First-principles data

Q: What does DFT-HSE06 give for tetragonal Ba₂ZrSnO₆ (space group P4/mmm)?
A: The calculated max. energy gap near EF is 4.933 eV and the calculated occupied-unoccupied gap is 4.933 eV.
When BaZr0.5Sn0.5O3 (alloy, Pm-3m) is measured, the band gap is 4.2 eV (UV-vis diffuse reflectance at room temperature).

Q: What does HSE06@PBE give for a nanosheet of monoclinic ZrPtS₂Se₂ (space group Pm) (2 monolayers)?
A: The calculated minimum direct band gap is 1.491 eV.

Q: What does PBEsol+D3 give for Si incorporated on the Sb sublattice in rhombohedral SbI₃ (space group R3̄) (-0.5% (0001) epitaxial strain, dopant fraction 1/8)?
A: The cell spin magnetic moment is 1 Bohr magnetons and the largest atomic spin magnetic moment is 0.246 Bohr magnetons.

Q: What does MACE-MPA-0 (machine-learned potential) give for tetragonal CoCuAl₂ (space group P4/mmm)?
A: The lowest optical phonon frequency at Γ (imaginary shown as negative) is 132.1 cm^-1.